Calculated properties

According to GGA-PBEsol, orthorhombic silver sulfide (space group Cmcm) has an atomic volume of 19.4 Å^3/atom. In experiments on Ag2S (P21/c), the volume is 18.95 Å³/atom (diffraction).
According to MACE-MPA-0 (machine-learned potential), epsilon-iron monosilicide (space group P213) (-0.5% biaxial strain in the (111) plane) has an atomic volume of 10.7 Å^3/atom.
According to Tersoff (force field), GeSi5 (space group C2/m) (+1% uniaxial strain along [010]) has an atomic volume of 20.5 Å^3/atom.
At the SevenNet-l3i5 (machine-learned potential) level, rhombohedral Bi2FeO6Ru (space group R3) (-3% biaxial strain in the (0001) plane) shows an atomic volume of 12.6 Å^3/atom.
According to EAM (force field), orthorhombic Co4CuNi3 (space group Pmmm) (-3% uniaxial strain along [010]) has an atomic volume of 11.1 Å^3/atom.
According to GGA-PBE, orthorhombic Ge2MnPd3 (space group Pnma) has an atomic volume of 15.2 Å^3/atom.
According to SevenNet-0 (machine-learned potential), orthorhombic Ta2W (space group Fmmm) has an atomic volume of 17.6 Å^3/atom.
According to MACE-MPA-0 (machine-learned potential), monoclinic CoIr2Ni5Si8 (space group Pm) (+1% uniaxial strain along [010]) has an atomic volume of 12.7 Å^3/atom.
At the DFT-LDA level, Ga2AlPAs2 (space group Imm2) (+1.2% uniaxial strain along [001]) shows an atomic volume of 21.6 Å^3/atom.
At the PBE+D3(BJ) level, monoclinic PtSSe (space group C2/m) (-0.8% biaxial strain in the (001) plane) shows an atomic volume of 18.2 Å^3/atom.
According to PET-OMAD-S (machine-learned potential), trigonal MgS4Te2Zn5 (space group P3m1) (+3% biaxial strain in the (0001) plane) has an atomic volume of 23.5 Å^3/atom.
According to PET-OMAD-S+D3(BJ) (machine-learned potential), HfPtSi (space group F-43m) (+2% uniaxial strain along [001]) has an atomic volume of 18.0 Å^3/atom. In the lab, unstrained HfPtSi (Pnma) shows a volume of 15.91 Å³/atom (diffraction).
According to GFN1-xTB (tight binding), trigonal Ge3Si (space group P3m1) (-1.5% uniaxial strain along [0001]) has an atomic volume of 23.5 Å^3/atom.
At the PET-OMat-S (machine-learned potential) level, cubic Mo2Ni (space group Fm-3m) shows an atomic volume of 15.8 Å^3/atom.
At the EAM (force field) level, rhombohedral MoW3 (space group R-3m) (-1% biaxial strain in the (0001) plane) shows an atomic volume of 15.7 Å^3/atom.
At the r²SCAN level, orthorhombic osmium diboride (at 8 GPa) shows an atomic volume of 9.0 Å^3/atom. Experiment gives OsB2 (Pmmn) at ambient pressure a volume of 9.14 Å³/atom (diffraction).